DFT results

europium(II) carbodiimide (EuCN2) (Pnnm, No. 58) | r2SCAN+rVV10 | largest atom-resolved magnetic moment 6.74 μB | volume magnetization μ_0M 1.32 T | E(lowest non-FM order) − E(FM) 4 meV per magnetic atom
Ba5AuGa5 (P-6m2) | r2SCAN | magnetic moment per atom 0.0 Bohr magnetons per atom
manganic fluoride (MnF3) (C2/c, No. 15) | HSE06 | average volume per atom 14 Å³ per atom [experiment: volume 12.55 Å³/atom (diffraction)]
Ti3V3Ge2B (P-62m, No. 189) | r2SCAN | average volume per atom 14 Å³ per atom
SrB2O3F2 (Pmn2_1, No. 31) | HSE06 | magnetic moment per atom 0.0 Bohr magnetons per atom
cesium hexachloropalladate (Cs2PdCl6) (Fm-3m, No. 225) | r2SCAN+rVV10 | mass density 3.75 g cm⁻³ | energy above the lowest-energy combination of other phases -77 meV/atom | cohesive energy per atom 3.07 eV atom⁻¹
TlSe-type KInS2 | PBE | calculated band gap 2.1 eV
AgHgSI (Pmma, No. 51) | r2SCAN+D4 | average volume per atom 29 Å³ per atom [experiment: volume 29.06 Å³/atom (diffraction)]
HoMgCu2Zn2 (Imm2, No. 44) | r2SCAN | formation enthalpy -0.3 eV atom⁻¹
EuNi2Ge2 (I4/mmm, No. 139) | PBE | mass density 8.00 g cm⁻³ | energy above the lowest-energy combination of other phases -36 meV/atom | cohesive energy per atom 4.38 eV atom⁻¹ | density of states at the Fermi energy 0.99 per eV per atom
Zr4Ru7As6 (Im-3m, No. 229) | PBE | magnetic moment per atom 0.0 Bohr magnetons per atom
Tl2ZnSnSe4 (P4_2/mcm, No. 132) | r2SCAN+rVV10 | magnetic moment per atom 0.0 Bohr magnetons per atom
wolframite-type nickel(II) molybdate (P2/c, No. 13) | r2SCAN+U | net magnetization per magnetic atom after relaxation of the spin directions 0.00 μB
(CH5N)(C2N2S4) (P1, No. 1) | r2SCAN+D4 | calculated band gap 2.1 eV
AgAsS2 (P2_1, No. 4) | PBE | calculated band gap 0.7 eV [experiment: AgAsS2 (phase not stated): band gap 1.95 eV]
CaPt2AuGe (P4/nmm) | PBE | average volume per atom 20 Å³ per atom
LiSrP (P-62m, No. 189) | PBE | formation enthalpy -1.0 eV atom⁻¹
GaVO4 (Cmcm) | HSE06 | calculated minimum vertical gap between the valence and conduction bands 4.84 eV
LiAg2VO4 (I-4, No. 82) | r2SCAN | calculated minimum vertical gap between the valence and conduction bands 1.97 eV
Rb2HfZr3O9 (R-3m) | r2SCAN | magnetic moment per atom 0.0 Bohr magnetons per atom
As2S (C2/c, No. 15) | r2SCAN | average volume per atom 29 Å³ per atom
Li4Ta2O7 (I4/mmm, No. 139) | r2SCAN | magnetic moment per atom 0.0 Bohr magnetons per atom
LaTaN3 (Pmmm) | HSE06 | calculated band gap 0.0 eV
CsLa2CuSe4 (Cmcm, No. 63) | r2SCAN | formation enthalpy -1.8 eV atom⁻¹